[r2SCAN] tetragonal CdMgSe₂ in #115: θ_D^el = 213.4 K
[r2SCAN] tetragonal Co₂YSi₂ in #139, pressure: 10 GPa: cell volume per atom = 14 Å^3/atom
[HSE06] tetragonal silver lanthanum tungstate (LaAgW₂O₈) in #82, uniaxial [110] strain of +0.5%: calculated E_g (direct) = 4.778 eV, E_strain = 0.060 meV/atom, applied uniaxial stress (σ > 0 for tension) = 0.385 GPa
[PBEsol] orthorhombic AgUCsSe₃ in #63: net magnetic moment μ = 0.3 μ_B/atom
[optB86b-vdW] cubic SnWO₄ (remark: doubtful: it includes the strain energy of another functional's geometry): ΔH_f = -2.0 eV per atom [measured: SnWO4 (phase not stated): formation enthalpy = -1163 kJ/mol (298 K)]
[r²SCAN+rVV10] orthorhombic PtCo₂ in #63, uniaxial [100] strain of -3.6%: D(E) averaged from about 0.2 eV below to about 0.2 eV above E_F = 0.656 states/eV per atom, spin polarization near E_F = -61.63 %, largest local magnetic moment (spin contribution) = 2.010 μ_B, atomic orbital magnetic moment (most magnetic element) = 0.051 μ_B, E_strain = 10.33 meV/atom, applied uniaxial stress (σ > 0 for tension) = -7.958 GPa
[r2SCAN] orthorhombic Mn₂CaO₅ in #59 (remark: not the ground state): cell volume per atom = 10 Å^3/atom
[HSE06] tetragonal CoCaGe in #129, pressure: 6 GPa: cell volume per atom = 17 Å^3/atom
[SevenNet-0 (machine-learned potential)] Pd8Ag3 in C2/m: lowest zone-center optical phonon frequency (negative if imaginary) = 45.61 cm^-1
[HSE12] Pb3ZnTe4 in R-3m: calculated electronic band gap = 0.4 eV
[MACE-MPA-0 (machine-learned potential)] OsGe in P213: ΔH_f = 0.1 eV per atom
[PET-MAD-S 1.6 (machine-learned potential)] orthorhombic PtLaCd₂ in #63: ΔH_f = -0.7 eV per atom
[r²SCAN-L] HfCrIr6 in P4/mmm: D(E) averaged from about 0.2 eV below to about 0.2 eV above E_F = 0.695 states/eV per atom, spin polarization near E_F = 28.57 %, largest local magnetic moment (spin contribution) = 1.655 μ_B
[HSE12] trigonal SnGe₄C₇ in #156: calculated electronic band gap = 0.0 eV
[PET-OMat-S (machine-learned potential)] tetragonal Li₂MnSiTe₄ in #121: single-crystal elastic constant C44 = 13.58 GPa, isotropic Poisson ratio (VRH) = 0.309, polycrystalline longitudinal sound velocity = 3.261 km/s, polycrystalline shear wave velocity = 1.715 km/s, θ_D^el = 183.8 K
[LAK] B5P2AsSb2 in P1, P1 order with 56% unlike pairs: calculated electronic band gap = 1.4 eV
[WC] K2MoOCl5 in I4mm, -3% uniaxial strain along [100]: net magnetic moment μ = 0.1 μ_B/atom
[r²SCAN+D3(BJ)] monoclinic C₃₀H₁₈ in #15, pressure: 4 GPa: harmonic average of the effective mass of holes over crystal directions = 1.064 m_0
[HSEsol] trigonal PbCd₂Se₂Te in #156: calculated E_g (direct) = 1.423 eV, median optical transition energy = 4.384 eV
[MACE-MPA-0+D3(BJ) (machine-learned potential)] InAl3PAs3 in Pmm2, -0.8% uniaxial strain along [001]: E_strain = 0.240 meV/atom, applied uniaxial stress (σ > 0 for tension) = -0.405 GPa
[LDA] tetragonal Rh₅Co₃ in #123: net magnetic moment μ = 0.5 μ_B/atom
[HSE06] tetragonal Pb₄Fe₄LaCa in #123: net magnetic moment μ = 1.3 μ_B/atom
[RS-DDH] bridgmanite (MgSiO3) in Pnma: calculated electronic band gap = 9.2 eV [measured: MgSiO3 (enstatite, Pbca): band gap = 8.8 eV (300 K, normal-incidence specular reflectance)]
[PET-OMat-S (machine-learned potential)] orthorhombic Cu₆NiCo in #65: lowest zone-center optical phonon frequency (negative if imaginary) = -64.22 cm^-1
[HSE06] WNi4 in I4/m: cell volume per atom = 11 Å^3/atom [measured: volume = 11.67 Å³/atom (diffraction)]
[MACE-MPA-0 (machine-learned potential)] monoclinic Ag₃Ca₂BaO₆ in #12: cell volume per atom = 15 Å^3/atom
[rVV10] PtCu3 in Pm-3m, +1.5% uniaxial strain along [110] (remark: doubtful): Fermi velocity averaged over the Fermi surface = 5.123 10⁵ m/s
[PBEsol] orthorhombic Sc₂GaN₃ in #63: calculated E_g (direct) = 1.425 eV
[r2SCAN] orthorhombic AuRbSe in #63, -1% isotropic strain within the (001) plane: calculated E_g (direct) = 2.415 eV
[PBEsol] hexagonal CdTi₄C₃ in #194: D(E) averaged from about 0.4 eV below to about 0.4 eV above E_F = 0.401 states/eV per atom
[vdW-DF-cx] orthorhombic AlCo₂Sc₂ in #71: D(E) averaged from about 0.2 eV below to about 0.2 eV above E_F = 0.807 states/eV per atom
[r²SCAN+SOC] trigonal VHfS₂Se₂ in #164: net magnetic moment μ = 0.2 μ_B/atom